Calculations on Fe substituting for Mn in LaMn2SiN (Cmcm) (1 in 12) with PBEsol+DMFT (remark: not the ground state) yield a largest persistent d-electron local moment in the paramagnet of 1.816 Bohr magnetons and a highest instantaneous on-site magnetic moment of the d electrons of 2.613 Bohr magnetons.
With DFT-PBEsol, we obtain for Sr2PdZnAl6 (R-3) a density of states within about 0.4 eV of the Fermi energy of 0.293 states/eV per atom.
Calculations on In substituting for Mg in Mg2Ga (#194) (substitution level 1/36) with DFT-PBEsol yield a density of states within about 0.4 eV of the Fermi energy of 0.387 states/eV per atom.
With r²SCAN+SOC, we obtain for Hf substituting for Zr in ZrIr2In (#123) (substitution level 1/8) a density of states within about 0.4 eV of the Fermi energy of 0.358 states/eV per atom.
Calculations on the Nb4CrSi3 (101) surface (#140) (6.6 Å slab) with DFT-r2SCAN (remark: doubtful) yield a density of states within about 0.2 eV of the Fermi energy of 0.544 states/eV per atom, a spin polarization near the Fermi level of -6.33 % and a maximum site-projected spin moment of 3.288 Bohr magnetons.
Calculations on a thin (100)-oriented layer of Ta3W2Mo (around 8 Å in thickness, indices relative to the ordered structure's axes, outermost W exchanged for Co) with DFT-PBEsol yield a magnetic moment of 0.1 μ_B/atom.
Calculations on neutral interstitial Cu in Pb6STe5 (#2) (24-site supercell) with AM05 yield a calculated maximum bandgap in the neighbourhood of the Fermi energy of 0.542 eV and a calculated HOMO-LUMO energy gap ΔE_HL of 0.000 eV.
With r²SCAN+D3(BJ)+SOC, we obtain for a neutral O interstitial in Ba6Ga5N (R-3c) (24-atom cell) (remark: doubtful: the average over energy may be far from the value at the Fermi level itself, and can even change the other way) a density of states within about 0.4 eV of the Fermi energy of 0.340 states/eV per atom.
With DFT-r2SCAN, we obtain for the AgIn3 (11-20) surface (#187) (4.8 Å slab) a WF of 4.2 eV.
Calculations on Zr2VN2 (#12) with DFT-r2SCAN yield a calculated bandgap of 0.0 eV.
With DFT-r2SCAN, we obtain for the CoPTe (010) surface (#14) (8.7 Å slab) a WF of 4.9 eV.
With DFT-HSE06, we obtain for the Sr3BeN2O (110) surface (#123) (10.6 Å slab) a surface energy of 0.6 J/m^2.
With HSEsol, we obtain for the FeCo2Pt (110) surface (#99) (7.4 Å slab) a density of states within about 0.2 eV of the Fermi energy of 0.246 states/eV per atom, a spin polarization near the Fermi level of -28.13 % and a maximum site-projected spin moment of 3.352 Bohr magnetons.
Calculations on CaPdBi (F-43m) with DFT-PBEsol (remark: without LO-TO splitting) yield a highest optical phonon frequency at Γ of 188 cm-1.
With vdW-DF, we obtain for a neutral Ti-on-Ta antisite in TiTaCo2Al4 (P4mm) (32-atom cell, from the pure elements) (remark: doubtful: it includes the strain energy of another functional's geometry) an E_f of -0.6 eV.
Calculations on an ultrathin sheet of Hf5SSe8Te (#8) (thickness 1 layer) with DFT (LDA) yield a valence band maximum below the vacuum level of 5.6 eV.
With DFT-HSE06, we obtain for a neutral Ni antisite on the Sb site (site 2 of 3) in Nb3Ni5Sb5 (#5) (26-atom supercell, referenced to the pure elements) (remark: doubtful: it includes the strain energy of another functional's geometry) an E_f of 4.2 eV.
Calculations on the (110) surface of Ta5W4Pt (P4/mmm) (9.1 Å film) with EAM (force field) yield a surface energy of 2.2 J/m^2.
Calculations on Cu2Au7 (#162) with revTPSS yield a density of states within about 0.4 eV of the Fermi energy of 0.270 states/eV per atom.
Calculations on Y3Sc3In2N8 (#6) with DFT-HSE06 yield a calculated maximum bandgap in the neighbourhood of the Fermi energy of 1.579 eV and a calculated HOMO-LUMO energy gap ΔE_HL of 1.579 eV.
Calculations on Mg2Zn2SnSiO8 (#12) with DFT-r2SCAN yield an enthalpy of formation of -2.3 eV per atom.
Calculations on Zn substituting for Ge in Ti4Co7Ge6 (Im-3m) (1 in 12) with DFT-PBEsol yield a density of states within about 0.4 eV of the Fermi energy of 0.597 states/eV per atom.
Calculations on Ca2AgGa6Sn (#21) with SOGGA11 yield a density of states within about 0.4 eV of the Fermi energy of 0.232 states/eV per atom.
With GAM, we obtain for the (100) surface of Pd7Au5 (C2/m) (6.4 Å film) (remark: doubtful: it includes the strain energy of another functional's geometry) a surface energy of 0.9 J/m^2.
With r²SCAN+SOC, we obtain for ZrPdIn5 (#123) (remark: doubtful: it includes the strain energy of another functional's geometry) an enthalpy of formation of -0.3 eV per atom.
Calculations on the (11-20) surface of Sc2CuGa3 (P3m1) (8.4 Å film) with DFT-HSE06 yield a calculated bandgap of 0.0 eV.
With DFT-HSE06, we obtain for the TiRh (010) surface (#63) (9.3 Å slab) a calculated bandgap of 0.0 eV. When bulk TiRh (phase not stated) is measured, the band gap is 0 eV (a metal, no gap).
Calculations on Hf5S6Se4 (#12) with HSE06+D3(BJ) yield a calculated bandgap of 1.5 eV. As measured, HfS1.2Se0.8 (alloy, CdI2-type layered hexagonal, P-3m1) has a band gap of 1.66 eV (300 K, optical absorption).
Calculations on the (010) surface of PuNiC2 (Amm2) (6.8 Å film) with DFT-HSE06 yield a density of states within about 0.2 eV of the Fermi energy of 0.199 states/eV per atom, a spin polarization near the Fermi level of 10.86 % and a maximum site-projected spin moment of 4.634 Bohr magnetons.
With PET-OMat-S (machine-learned potential), we obtain for Sc2ZrNiCu2Al3 (#38) an average volume per atom of 16 Å^3/atom.
Calculations on a thin (100)-oriented layer of Ag4Zn5 (t_film ≈ 8 Å, surface ∥ parent {110}_cubic, outermost Ag → Mg) with DFT-HSE06 yield a calculated bandgap of 0.0 eV.
With MS-B86bl, we obtain for the (10-10) surface of PtB (P-3m1) (8.0 Å film) (remark: doubtful) a WF of 5.3 eV.